First-principles data

According to DFT-r2SCAN, neutral Bi on the Ca site (site 2 of 2) in Ca₈BiSb₅ (I-4) (28-atom supercell) has a mean density of states in a window of roughly ±0.4 eV centred on E_F of 0.535 states/eV per atom. According to DFT-PBEsol, L10 NiPt (P4/mmm) has a mean density of states in a window of roughly ±0.4 eV centred on E_F of 1.511 states/eV per atom, a near-E_F spin polarization of -32.31 %, a maximum local spin moment of 0.691 μB and an orbital moment m_orb of the most strongly magnetic element of 0.018 μB. Measurements on Ni0.5Pt0.5 (alloy, Fm-3m) find an ordered moment of 0.28 μB (for Ni, magnetic diffuse neutron scattering). According to rVV10, Mn substituting for Ta (site 1 of 2) in 6R-TaS2 (R3m) (1 in 8) has a mean density of states in a window of roughly ±0.4 eV centred on E_F of 0.562 states/eV per atom and a maximum local spin moment of 2.109 μB. At the SOGGA level, PtAu2Sn3 (R-3c) shows a mean density of states in a window of roughly ±0.4 eV centred on E_F of 0.380 states/eV per atom. At the HSE12s level, TaVRh₆ (P4/mmm) shows a mean density of states in a window of roughly ±0.4 eV centred on E_F of 0.392 states/eV per atom. At the DFT-r2SCAN level, a N substitutional on Se in Zr₅Sb₃Se (P6₃/mcm) (substituted fraction x = 1/4) shows a mean density of states in a window of roughly ±0.4 eV centred on E_F of 0.523 states/eV per atom. At the HSEsol level, neutral Ag on the Al site (next to 2 Ag and 10 Cu) in Ag₂Cu₇Al₃ (Imm2) (36-atom supercell) shows a mean density of states in a window of roughly ±0.4 eV centred on E_F of 0.237 states/eV per atom. According to DFT-PBEsol, Sr6In2NF (Fm-3m) (remark: doubtful) has a mean density of states in a window of roughly ±0.4 eV centred on E_F of 0.655 states/eV per atom. According to DFT-PBEsol, CaMg₅Zn₂ (Immm) has a mean density of states in a window of roughly ±0.4 eV centred on E_F of 0.399 states/eV per atom and a maximum phonon frequency at Γ (simulation cell) of 267.9 1/cm. According to DFT-PBEsol, a Fe substitutional on Mn (site 3 of 4) in Zr₃TaMn₈ (Cm) (substituted fraction x = 1/24) has a mean density of states in a window of roughly ±0.4 eV centred on E_F of 1.265 states/eV per atom, a near-E_F spin polarization of 16.68 %, a total magnetic moment per cell of 16.99 μB and a maximum local spin moment of 1.434 μB. According to DFT-r2SCAN, Sn substituting for Mn in L12 Mn3Ge (Pm-3m) (1 in 24) has a mean density of states in a window of roughly ±0.4 eV centred on E_F of 0.800 states/eV per atom, a near-E_F spin polarization of -20.85 % and a maximum local spin moment of 3.498 μB. According to r²SCAN-L, Heusler LiNi₂Ge (Fm-3m) has a mean density of states in a window of roughly ±0.4 eV centred on E_F of 0.592 states/eV per atom. At the DFT-r2SCAN level, rock-salt SnAs (Fm-3m) shows a mean density of states in a window of roughly ±0.4 eV centred on E_F of 0.321 states/eV per atom. At the DFT-HSE06 level, Ti4Ge2SnPb (P2/m) (remark: doubtful: the cells may differ in a second way, such as a distortion that only some of them made, so their differences needn't come from the stated change) shows a mean density of states in a window of roughly ±0.4 eV centred on E_F of 0.388 states/eV per atom. According to optB88-vdW, PtTe (R-3m) has a mean density of states in a window of roughly ±0.4 eV centred on E_F of 0.460 states/eV per atom. According to N12, ScCrO₄ (I4₁/amd) has a mean density of states in a window of roughly ±0.4 eV centred on E_F of 0.395 states/eV per atom, a near-E_F spin polarization of 90.66 % and a maximum local spin moment of 0.872 μB. According to DFT-HSE06, a Sc substitutional on Zr in ZrPt₅Sb (P4/mmm) (substituted fraction x = 1/4) has a mean density of states in a window of roughly ±0.4 eV centred on E_F of 0.323 states/eV per atom. According to rVV10, neutral Se on the Pt site (site 1 of 3) in ordered PtSe₁.₆Te₀.₄ (P-3m1) (45-atom supercell) has a mean density of states in a window of roughly ±0.4 eV centred on E_F of 0.329 states/eV per atom. According to DFT-HSE06, the neutral Zr vacancy in Zr₂Ta₃Ir (P6₃/mmc) (36-atom supercell) (remark: doubtful: the average over energy may be far from the value at the Fermi level itself, and can even change the other way) has a mean density of states in a window of roughly ±0.4 eV centred on E_F of 0.594 states/eV per atom. According to DFT-PBEsol, an Ir substitutional on Co in Co₃CuS₈ (R-3) (substituted fraction x = 1/6) has a mean density of states in a window of roughly ±0.4 eV centred on E_F of 0.492 states/eV per atom, a near-E_F spin polarization of 15.57 %, a total magnetic moment per cell of 3.049 μB and a maximum local spin moment of 0.724 μB. At the HSE03 level, neutral Ge on the Al site in La₃AgAl₃Ge₂ (P31m) (27-atom supercell) shows a mean density of states in a window of roughly ±0.4 eV centred on E_F of 0.352 states/eV per atom. At the BEEF-vdW level, Y substituting for Th (8-fold site) in Th5Pb3 (P63/mcm) (1 in 20) shows a mean density of states in a window of roughly ±0.4 eV centred on E_F of 1.075 states/eV per atom. According to DFT (LDA), neutral H in an interstitial position in AuAg₁₄Zn (Amm2) (32-atom supercell) has a mean density of states in a window of roughly ±0.4 eV centred on E_F of 0.251 states/eV per atom. According to DFT-PBEsol, Pt5Ni (Pm) has a mean density of states in a window of roughly ±0.4 eV centred on E_F of 1.607 states/eV per atom, a near-E_F spin polarization of -22.08 %, a Voigt–Reuss–Hill shear modulus of 64.10 GPa, an E_VRH of 178.1 GPa, a maximum local spin moment of 0.847 μB and an isotropic Poisson ratio (VRH) of 0.389. According to DFT-r2SCAN, V4Mn3Mo (Im-3m) (remark: doubtful) has a mean density of states in a window of roughly ±0.4 eV centred on E_F of 0.587 states/eV per atom, a near-E_F spin polarization of -24.54 %, a maximum local spin moment of 2.786 μB and an E_mix (ref. VMo and VMn, both Pm-3m) of -39.54 meV/atom. According to r²SCAN+SOC, Sr3PdP4 (Immm) has a mean density of states in a window of roughly ±0.4 eV centred on E_F of 0.257 states/eV per atom. According to DFT-r2SCAN, a neutral Ti vacancy (site 1 of 2) in Ti6NbMoC4 (R3m) (24-atom cell) has a mean density of states in a window of roughly ±0.4 eV centred on E_F of 0.602 states/eV per atom. According to DFT-PBEsol, a F substitutional on C in Ti₄ZnGeC₂ (P-6m2) (substituted fraction x = 1/8) has a mean density of states in a window of roughly ±0.4 eV centred on E_F of 0.506 states/eV per atom. At the DFT-r2SCAN level, neutral Ag on the Cl site (5-fold site) in CsAgCl₃ (I4/mmm) (40-atom supercell) shows a mean density of states in a window of roughly ±0.4 eV centred on E_F of 0.247 states/eV per atom. According to vdW-DF-C09, Cu₂Al₃ (P-3m1) has a mean density of states in a window of roughly ±0.4 eV centred on E_F of 0.269 states/eV per atom. At the DFT-r2SCAN level, a Co substitutional on Ni in δ-Al₃Ni₂ (P-3m1) (substituted fraction x = 1/18) shows a mean density of states in a window of roughly ±0.4 eV centred on E_F of 0.279 states/eV per atom. According to EV93, L12 Fe₃Ga has a mean density of states in a window of roughly ±0.4 eV centred on E_F of 0.549 states/eV per atom, a near-E_F spin polarization of -29.82 % and a maximum local spin moment of 2.388 μB. As measured, Fe3Ga (Fm-3m) has an ordered moment of 2.18 μB (for Fe, 298 K, site D).